Simulation summary

| crystal | symmetry | system | theory | remark | highest Γ-point phonon frequency [1/cm] | experiment |
|---|---|---|---|---|---|---|
| AlB2-type zirconium diboride | - | - | HSE06 | without LO-TO splitting | 800 | - |
| ZnIn2SeS3 | Cm | - | SevenNet-0 (machine-learned potential) | without LO-TO splitting | 283 | - |
| SrIr2In2 | I4/mmm | - | HSE06 | without LO-TO splitting | 210 | - |
| InGa2P3 | I-4m2 | - | PET-OMat-S (machine-learned potential) | without LO-TO splitting | 346 | - |
| Ir4Cu3 | R3 | - | SevenNet-0 (machine-learned potential) | without LO-TO splitting | 202 | - |
| BaPtSi3 | I4mm | - | SevenNet-l3i5 (machine-learned potential) | without LO-TO splitting | 313 | - |
| Ti2N2O | Cmc21 | - | PBEsol | without LO-TO splitting | 871 | - |
| chalcopyrite silver gallium sulfide | - | uniaxial [001] strain of +1.5%, laterally clamped | N12 | without LO-TO splitting | 348 | unstrained AgGaS2 (I-42d): highest zone-centre phonon = 368 cm⁻¹ (a transverse E mode) |
| LuMoN3 | Cmcm | - | PBEsol | without LO-TO splitting | 915 | - |
| HfPt2 | Cmcm | - | HSE06 | without LO-TO splitting | 162 | - |
| ordered In0.5Al0.5P0.25As0.75 | P-4m2 | +1% (110) biaxial strain | PET-MAD-S 1.6+D3(BJ) (machine-learned potential) | without LO-TO splitting | 381 | - |
| Pd2PtCu | P4/mmm | cell parameters taken from Pd2PtAu | HSE06 | without LO-TO splitting | 179 | - |
| Pt7Te | Fm-3m | - | GFN1-xTB (tight binding) | without LO-TO splitting | 164 | - |
| AlBP2 | P3m1 | uniaxial strain ∥ [1-100]: +1.5% | PBEsol | without LO-TO splitting | 693 | - |
| W2IrRh | Cmmm | - | r²SCAN | without LO-TO splitting | 222 | - |
| Hf2CdC | R3m | - | PBEsol | without LO-TO splitting | 613 | - |
| LaPt2Al2 | P4/mmm | - | PBEsol | without LO-TO splitting | 360 | - |
| SnHfO3 | R3m | - | LDA | without LO-TO splitting | 612 | - |
| TiTe2 | P63mc | +3% biaxial strain in the (0001) plane | r2SCAN+D3(BJ) | without LO-TO splitting | 264 | - |
| ordered Cd0.25Hg0.75Se0.5Te0.5 | Cmm2 | - | PET-OMAD-S (machine-learned potential) | without LO-TO splitting | 169 | - |
| ordered In0.2Al0.8As0.2Sb0.8 | R3m | - | PBEsol | without LO-TO splitting | 348 | - |
| TiWN | P31m | - | PBEsol | without LO-TO splitting | 656 | - |
| RbK2TlCl4 | P2/m | - | vdW-DF-cx | without LO-TO splitting | 147 | - |
| HfFeGa5 | P4/mmm | uniaxial strain ∥ [100]: -3.6% | HSE12s | without LO-TO splitting | 335 | - |